Computed values

| Compound | Symmetry | measured | Method | Remark | Result |
|---|---|---|---|---|---|
| Rb4CdCl6 | R-3c | volume = 31.61 Å³/atom (diffraction) | r²SCAN+rVV10 | - | mean atomic volume 31 Å^3/atom |
| KTlF4 | P21/m | - | HSE06 | - | theoretical energy band gap 4.0 eV |
| Na3SbF6 | C2/m | - | r²SCAN | - | enthalpy of formation -2.7 eV per atom |
| CoScTe | Pnma | - | r²SCAN | - | mean atomic volume 18 Å^3/atom |
| Ba4CoO5 | P4/nmm | - | r²SCAN+U | - | ρ_calc 6.04 g/cm³ |
| double perovskite Ba2NiWO6 | - | ordered moment = 2.3 μB (perovskite, for Ni, neutron diffraction) | r²SCAN+U | - | largest site-resolved magnetic moment 1.73 Bohr magnetons; spontaneous magnetization 0.00 T; min(E_non-FM) − EFM -12 meV per magnetic atom |
| CsTeF7 | R3 | - | HSE06 | - | theoretical energy band gap 5.9 eV |
| VCuAl | P6_3/mmc | - | r²SCAN | - | bulk modulus B 127 GPa |
| U2CoNiSn2 | P-4m2 | - | PBE | - | magnetic moment 0.0 μ_B/atom |
| Ni3Se2 | Ia-3d | - | r²SCAN | - | excess of the DOS just below EF over the DOS just above EF 31 %; DOS on the side of EF with fewer states 0.57 per eV per atom |
| CsMn4F12 | R3 | - | PBE | - | magnetic moment 1.0 μ_B/atom |
| RbAgF2 | Pa-3 | - | r²SCAN | - | magnetic moment 0.0 μ_B/atom |
| NaCaPuF6 | P3 | - | r²SCAN | the magnetic order is undecided | magnetic moment 0.0 μ_B/atom |
| AgAl5S8 | F-43m | - | PBEsol | - | magnetic moment 0.0 μ_B/atom |
| MnFeCrTcO6 | R3 | - | r²SCAN+U | - | mean atomic volume 11 Å^3/atom |
| Hg4O2BrF | Cc | - | r²SCAN+D4 | - | magnetic moment 0.0 μ_B/atom |
| CoF3 | I4/m | CoF3 (hexagonal, R-3c): density = 3.88 g/cm³ | r²SCAN+U | - | ρ_calc 3.73 g/cm³ |
| Tm2O2S | P-3m1 | volume = 15.90 Å³/atom (diffraction) | PBE | - | mean atomic volume 16 Å^3/atom |
| Ca2YAlO5 | Ima2 | - | r²SCAN | - | mean atomic volume 12 Å^3/atom |
| Cs2Li2Hg3S5 | Cm | - | r²SCAN+rVV10 | - | magnetic moment 0.0 μ_B/atom |
| MnFe2N | I4/mmm | - | r²SCAN | - | enthalpy of formation -0.2 eV per atom |
| Ca2FeCrO6 | P2_1/c | - | r²SCAN | - | largest site-resolved magnetic moment 3.00 Bohr magnetons; spontaneous magnetization 0.00 T; magnitude of the spin polarisation of the Fermi-level density of states 0.0 %; min(E_non-FM) − EFM -39 meV per magnetic atom |
| KNaS2O7 | P1 | - | r²SCAN | - | magnetic moment 0.0 μ_B/atom |
| Ba3Fe2O6 | I4/mmm | - | r²SCAN+U | - | mean atomic volume 16 Å^3/atom |
| rocksalt EuSe | - | - | r²SCAN | - | shear modulus 34.1 GPa; Young's modulus 82 GPa |
| NaPa(AsO4)2 | C2/m | - | r²SCAN | - | ρ_calc 4.72 g/cm³; E_compound − E_competing phases 50 meV atom⁻¹; cohesive energy Ec 5.15 eV per atom |
| Hf2ZrO6 | P4_2/mnm | - | PBE | - | theoretical Eg (direct) 3.77 eV |
| Sr2PdH2O2 | I4/mmm | - | r²SCAN | - | enthalpy of formation -1.7 eV per atom |
| Ba12Ni2Sn3 | I4/mmm | - | r²SCAN | - | enthalpy of formation -0.3 eV per atom |
| NbTe2Br2 | C2/m | - | r²SCAN+rVV10 | - | mean atomic volume 29 Å^3/atom |
| CaBiS2I | C2/m | - | vdW-DF-cx | - | ρ_calc 5.18 g/cm³; E_compound − E_competing phases 30 meV atom⁻¹ |
| LaCrOSe2 | C2/m | - | r²SCAN | - | mean atomic volume 19 Å^3/atom |